As measured, ZnTa2O6 (Pbcn) has a volume of 11.32 Å³/atom (diffraction).
Q: What does PET-OMat-S (machine-learned potential) give for tetragonal zinc tantalate in P4_2/mnm?
A: The V/N is 11.9 Å^3/atom.

Task: estimate the PET-OMAD-S (machine-learned potential) result for ZrRu3C in Pm-3m.
Answer: V/N 13.3 Å^3/atom